Benchmark for C12H18S6 (R-3)

### Volume
| source | value | notes |
|---|---|---|
| r2SCAN+rVV10 | 10.38 Å³/atom | calculated |
| measured | 10.79 Å³/atom | 120 K, diffraction |